PBE+D3(BJ) predicts that WMoS$_{2}$Se$_{2}$ (space group #156) (-0.75% (0001) biaxial strain) has a mean electron mass of 0.52 m_e.
GGA-PBE gives Cr$_{2}$C (space group #162) a density of 6.518 g/cm³, a mean distance to the nearest neighbour of 1.952 Å, a lattice constant a of 4.844 Å, a lattice constant c of 4.363 Å and a mean distance from the Cr site to its 3 nearest neighbours of 1.953 Å.
MEAM (force field) gives Fe$_{4}$Co$_{3}$Ni (space group #65) (-1.5% [010] uniaxial strain) an energy relative to the unstrained cell of 0.501 meV/atom and a uniaxial stress, positive in tension of -0.938 GPa.
SevenNet-l3i5 (machine-learned potential) gives Sr$_{2}$SnNbO$_{6}$ (space group #123) (remark: without LO-TO splitting) a top optical phonon of 632 cm-1.
DFT-LDA predicts that Mg$_{2}$ZnO$_{3}$ (space group #187) (-1% (0001) biaxial strain) has a hole mass (harmonic mean over directions) of 1.605 m_e.
GGA-PBEsol predicts that SnC$_{4}$Si (space group #156) has a density of states within about 0.4 eV of the Fermi level of 0.215 states/eV per atom.
GGA-PBE gives rock-salt CrN (space group Fm-3m) (remark: not the ground state) a density of 6.164 g/cm³, a mean distance to the nearest neighbour of 2.072 Å, a lattice constant a of 4.143 Å and a mean distance from the Cr site to its 6 nearest neighbours of 2.072 Å. Experiment gives it a density of 6.1 g/cm³ (B1, X-ray density) and a = 4.15 Å (cubic, 298 K).
GGA-PBE gives rock-salt HfN (space group #225) (pressure: 10 GPa) a volume of 11 Å³/atom. Experiment gives HfN (Fm-3m) at ambient pressure a volume of 11.53 Å³/atom (diffraction).
RPBE gives BaAl2ZrO6 (space group R32) a mean electron mass of 1.26 m_e.
GGA-PBE predicts that Fe$_{2}$Co$_{3}$Ni (space group #8) (+0.75% (100) biaxial strain) has a lattice constant a of 8.362 Å, a lattice constant b of 4.036 Å, a lattice constant c of 4.952 Å, a density of 8.450 g/cm³, a mean distance to the nearest neighbour of 2.407 Å and a shortest distance from Ni to its first shell of neighbours of 2.459 Å.
GGA-PBEsol gives CuMnAs (space group #25) (+0.5% (001) biaxial strain) a longest distance from As to its first shell of neighbours of 2.633 Å and a strain normal to the (001) plane of -0.288 %.
GGA-PBEsol gives ZnHfO$_{3}$ (space group #161) a mean electron mass of 0.39 m_e.